Simulation summary

γ-GaSe (R3m), sheet, 3 layers
functional: vdW-DF-cx
ionization potential: 5.3 eV
experiment: GaSe (P-6m2): ionisation energy = 5.4 eV (ultraviolet photoemission in ultrahigh vacuum)

hexagonal SiSn(0001) surface (P-6m2), H-capped slab of thickness 13.9 Å
functional: HSE06@PBE
ionization potential: 4.6 eV

α-LiFeO2-type lithium indium oxide(001) surface, 4.8 Å slab
functional: PBE+D3(BJ)
ionization potential: 5.3 eV

rhombohedral AlScN2(11-20) surface (R3m), 8.2 Å slab
functional: PBE
ionization potential: 4.2 eV

WMoO6 (Pmc21), sheet, 2 layers
functional: HSE06@PBE
remark: doubtful
ionization potential: 10.0 eV

monoclinic Ga5InTe6 (Cm), free-standing 2D crystal, 1L
functional: PBE+D3(BJ)
ionization potential: 5.0 eV

trigonal Pb3S2Se(11-20) surface (P-3m1), 8.4 Å slab
functional: PBEsol
ionization potential: 4.6 eV

corundum-type In2O3 (R-3c), (10-11) surface, 6.9 Å film
functional: RPBE
ionization potential: 7.7 eV
experiment: In2O3 (Ia-3): ionisation energy = 8.15 eV

rhombohedral Ga5As4Sb(11-20) surface (R3m), 6.1 Å slab
functional: PBEsol
ionization potential: 4.9 eV

PtSnS4, free-standing 2D crystal
functional: r2SCAN
ionization potential: 6.4 eV

hexagonal Ca2SbBr(11-20) surface (P-6m2), 7.9 Å slab
functional: PBEsol
ionization potential: 3.9 eV

rhombohedral germanium monosulfide(11-20) surface (R3m), 11.3 Å slab
functional: PBEsol
ionization potential: 4.8 eV
experiment: GeS (orthorhombic layered, Pnma): ionisation energy = 5.74 eV (XPS)

molybdomenite (lead selenite), (001) facet, 12.8 Å slab
functional: r2SCAN
ionization potential: 5.9 eV

rock-salt germanium monotelluride(100) surface (Fm-3m), 6.0 Å slab
functional: LDA
ionization potential: 4.2 eV

tetragonal Sn3PbO4 (P4mm), free-standing 2D crystal, 2-layer slab
functional: LDA
remark: doubtful
ionization potential: 3.8 eV

SrSiN2 (P21/c), (010) surface, 10.9 Å film
functional: PBE
ionization potential: 3.6 eV